vdW-DF-cx predicts that cubic Rb2MoHgF6 (space group Fm-3m, #225) has a theoretical electronic band gap of 0.00 eV.

DFT (PBEsol) predicts that cubic ErNiBi (space group F-43m, #216) (with the lattice vectors of ScNiBi) has a theoretical electronic band gap of 0.00 eV.

GFN1-xTB (tight binding) gives alpha-Si3N4 (space group P31c, #159) ((0001) biaxial strain, ε = +1.2%) a theoretical electronic band gap of 4.56 eV. Experiment gives unstrained Si3N4 (P31c) an optical gap of 5.6 eV (powder, diffuse reflectance edge).

HSE06@PBE predicts that wurtzite LiCl (-2.4% (0001) biaxial strain, out-of-plane dimension fixed) has a theoretical electronic band gap of 7.54 eV. Measurements on unstrained LiCl (NaCl structure, Fm-3m) find a band gap of 9.4 eV.

DFT (PBEsol) gives orthorhombic HgCdSeTe (space group Pmm2, #25) ((010) biaxial strain, ε = -3%) a theoretical electronic band gap of 0.00 eV.

GW (G₀W₀@PBEsol) gives rhombohedral MoSTe (space group R3m, #160) (pressure: 4 GPa) a theoretical electronic band gap of 0.42 eV.

rVV10 gives orthorhombic AlB3N4 (space group Amm2, #38) a theoretical electronic band gap of 2.45 eV.

DFT (PBE) predicts that tetragonal YSc2AlN4 (space group I4/mmm, #139) (pressure: 6 GPa) has a theoretical electronic band gap of 0.34 eV.

hybrid DFT (HSE06) gives cubic Cs2CuLaCl6 (space group Fm-3m, #225) (pressure: 2 GPa) a theoretical electronic band gap of 4.07 eV.

DFT (PBEsol) predicts that tetragonal WMoSi4 (space group P4/mmm, #123) (ε_[110] = +1%, uniaxial) has a theoretical electronic band gap of 0.00 eV.

r2SCANh gives orthorhombic In3AlP3Sb (space group Amm2, #38) a theoretical electronic band gap of 1.02 eV.

DFT (r2SCAN) predicts that orthorhombic Al3Ga3N4Sb2 (space group Amm2, #38) has a theoretical electronic band gap of 0.00 eV.

DFT (PBEsol) predicts that tetragonal TaNb2VO10 (space group P-4, #81) ((001) biaxial strain, ε = -1.2%) has a theoretical electronic band gap of 2.25 eV.

HSEsol gives ZrSiO4 (space group Pmc21) a theoretical electronic band gap of 6.06 eV. In the lab, ZrSiO4 (body-centred tetragonal, I41/amd) shows a band gap of 6.5 eV (approximate experimental value).

AM05 gives Ta2TiNbV2C4 (space group Pm) a theoretical electronic band gap of 0.00 eV.

LAK predicts that cubic LaAg2In (space group Fm-3m, #225) (+2.25% (110) biaxial strain, out-of-plane dimension fixed) has a theoretical electronic band gap of 0.00 eV.